r2SCAN meta-GGA predicts that GdB₃O₆ (space group #15) has a V/N of 9.8 Å^3/atom. Measurements on GdB3O6 (C2/c) find a volume of 9.81 Å³/atom (diffraction).
r2SCAN meta-GGA predicts that RuPS (space group #14) has an E_compound − E_competing phases of -80 meV/atom.